DFT results

vdW-DF3-opt2 run on Cs2AgSbCl6 double perovskite in Fm-3m finished: volume per atom = 30 Å³/atom; vs observed: volume = 30.32 Å³/atom (213 K, diffraction)
vdW-DF3-opt2 run on Fe2TiO4 in Imma finished: bulk modulus = 171 GPa; vs observed: Fe2TiO4 (spinel, Fd-3m): bulk modulus = 121 GPa